Simulation summary

When GdMnO3 (Pnma) is calculated with rVV10, the calculated smallest valence-to-conduction band separation at the same k-point is 0.97 eV.

We ran RPBE on pyrochlore O7Ti2Yb2 and found that its cell volume per atom is 12.1 Å3/atom. Measurements on it find a volume of 11.48 Å³/atom (293 K, diffraction).

We ran DFT-PBEsol on Nd3Te4 (I-43d) and found that its formation energy is -1.46 eV atom⁻¹.

When Ge2Na2Se6Zn (I4/mcm) is calculated with r2SCAN0, the formation energy is -0.80 eV atom⁻¹.

We ran LAK on rhodochrosite (CMnO3) and found that its cell volume per atom is 10.4 Å3/atom. In experiments on CMnO3 (R-3c), the volume is 10.32 Å³/atom (diffraction).

We ran B3LYP on Ir2S3 (Pbcn) and found that its calculated smallest valence-to-conduction band separation at the same k-point is 2.17 eV.

We ran PBE+D3 on Li2MoO4 (R-3) and found that its static relative permittivity is 5.4. In the lab, it shows a static permittivity of 5.5 (ceramic, microwave frequency, sintered at 540 C).

We ran rVV10 on perovskite KZnF3 (Pm-3m) and found that its cell volume per atom is 13.8 Å3/atom. Measurements on it find a volume of 13.29 Å³/atom (diffraction).

When C15 Zn2Zr (Fd-3m) is calculated with DFT-HSE06, the μ_spin(Zr) is 0.72 Bohr magnetons.

We ran revPBE+D3 on Cl2Cr (Pnnm) (remark: D3 may have made this false; in its own antiferromagnetic order) and found that its magnetic moment is 0.00 μB per atom.

When layered LiO2V is calculated with r2SCAN0 (remark: in its own antiferromagnetic order), the magnetic moment is 0.00 μB per atom.

We ran MS2 on antifluorite Li2Se (Fm-3m) and found that its formation energy is -1.35 eV atom⁻¹. As measured, Li2Se (Fm-3m) has a formation enthalpy of -420 kJ/mol (298 K, thermochemical tables).

When rocksalt SeSr (Fm-3m) (using the r2SCAN-rVV10 relaxed structure) is calculated with G0W0@r2SCAN, the calculated smallest valence-to-conduction band separation at the same k-point is 4.65 eV. In the lab, SeSr (Fm-3m) shows a smallest direct gap of 4.47 eV (NaCl structure, 2 K, at X).

When rocksalt SnTe is calculated with rVV10 (remark: negative for an imaginary frequency, so the structure is unstable in this method), the TO phonon frequency at Γ is -53.3 1/cm. In the lab, it shows a zone-centre TO phonon of 3.2 meV (rock salt, 4 K).

When Au3Hf (Pmmn) is calculated with SCAN, the cell volume per atom is 17.5 Å3/atom.

When fcc Ir is calculated with SCAN, the magnetic moment is 0.00 μB per atom.

When zeta-Fe2N-type CV2 is calculated with revTPSS, the cell volume per atom is 10.7 Å3/atom. In experiments on CV2 (Pbcn), the volume is 10.99 Å³/atom (diffraction).

We ran B3LYP on InKS2 (C2/c) and found that its cell volume per atom is 30.0 Å3/atom. In experiments on it, the volume is 27.91 Å³/atom (diffraction).

When B2U (P6/mmm) is calculated with RPBE, the magnetic moment is 0.00 μB per atom.

When B10Ba2O17 (P-1) (r2SCAN-optimized structure) is calculated with HISS, the calculated smallest valence-to-conduction band separation at the same k-point is 8.67 eV.

We ran G0W0@PBE on wolframite InO4Ta (P2/c) (r2SCAN-optimized structure) and found that its calculated Eg is 5.41 eV.

We ran r2SCAN+D3 on rhombohedral Sb (R-3m) and found that its elastic tensor component C33 is 42.2 GPa, its elastic tensor component C44 is 38.9 GPa and its elastic tensor component C66 is 39.7 GPa. Measurements on Sb (R-3m) find a C33 of 45 GPa (single crystal, 295 K), a C44 of 39.5 GPa (α-As type) and a C66 of 34.2 GPa (single crystal, ultrasonic pulse echo).

We ran PBE0 on Fe2Ge3 (P-4c2) and found that its cell volume per atom is 14.8 Å3/atom.

We ran HSEsol on Hg3Te4Tl2 (C2/c) and found that its formation energy is -0.26 eV atom⁻¹.